First-principles data

* CeSi [Pnma]: r2SCAN0 unit-cell parameter a 8.290 angstrom, unit cell dimension b 3.999 angstrom, lattice parameter c 5.998 angstrom [expt.: a = 8.301, b = 3.966, c = 5.965 Å (295 K, neutron powder diffraction, on the paper's own axes)]
* cotunnite (lead chloride) [Pnma]: DFT (PBEsol) unit-cell parameter a 7.545 angstrom, unit cell dimension b 4.487 angstrom, lattice parameter c 9.074 angstrom [expt.: a = 7.608, b = 4.525, c = 9.03 Å (diffraction, on the paper's own axes)]
* atokite (SnPd3): PBE+D3 unit-cell parameter a 3.985 angstrom [expt.: a = 3.974 Å (polycrystal, powder XRD)]
* tetragonal AuCsCl3 perovskite: rev-vdW-DF2 unit-cell parameter a 7.387 angstrom, lattice parameter c 10.873 angstrom [expt.: a = 7.51, c = 10.89 Å (K7_6)]
* B4C [Cm]: r2SCAN-L unit-cell parameter a 8.762 angstrom, unit cell dimension b 5.599 angstrom, lattice parameter c 5.051 angstrom, unit-cell angle β 118.83 deg
* SnSr2S3F2 [Pnma]: rev-vdW-DF2 unit-cell parameter a 5.937 angstrom, unit cell dimension b 18.949 angstrom, lattice parameter c 5.924 angstrom [expt.: a = 5.936, b = 18.842, c = 5.949 Å (diffraction, on the paper's own axes)]
* kyawthuite (bismuth antimonate): DFT (PBE) unit-cell parameter a 12.167 angstrom, unit cell dimension b 4.974 angstrom, lattice parameter c 5.653 angstrom, unit-cell angle β 103.47 deg [expt.: b = 4.889 Å (powder XRD, on the paper's own axes)]
* cerium hexaboride [Pm-3m]: B3LYP unit-cell parameter a 4.149 angstrom [expt.: a = 4.138 Å (cubic)]
* manganese phosphorus triselenide [R-3]: hybrid DFT (HSE06) unit-cell parameter a 6.406 angstrom, lattice parameter c 22.587 angstrom [expt.: a = 6.394, c = 20.019 Å (100 K)]
* full-Heusler InTiNi2: r2SCAN+D4 unit-cell parameter a 6.051 angstrom [expt.: a = 6.098 Å (X-ray diffraction)]
* Al2NiY [Cmcm]: revPBE+D3 unit-cell parameter a 4.020 angstrom, unit cell dimension b 10.008 angstrom, lattice parameter c 6.759 angstrom
* MoSi2-type CuHf2 [I4/mmm]: vdW-DF2 unit-cell parameter a 3.239 angstrom, lattice parameter c 11.373 angstrom [expt.: a = 3.164, c = 11.153 Å (C11b)]
* CaC2-type potassium superoxide: revPBE unit-cell parameter a 4.088 angstrom, lattice parameter c 6.989 angstrom [expt.: a = 4.033, c = 6.699 Å (X-ray diffraction)]
* ferroelectric lithium tantalate: DFT (PBEsol) unit-cell parameter a 5.141 angstrom, lattice parameter c 13.780 angstrom [expt.: a = 5.148, c = 13.767 Å (single crystal, single-crystal XRD)]
* B33 PtHf: hybrid DFT (HSE06) unit-cell parameter a 3.310 angstrom, unit cell dimension b 10.328 angstrom, lattice parameter c 4.315 angstrom
* Pb3(B3O7)(NO3) [Pnma]: DFT (r2SCAN) unit-cell parameter a 10.392 angstrom, unit cell dimension b 7.987 angstrom, lattice parameter c 11.162 angstrom [expt.: a = 10.348, b = 7.891, c = 11.212 Å (293 K, diffraction, on the paper's own axes)]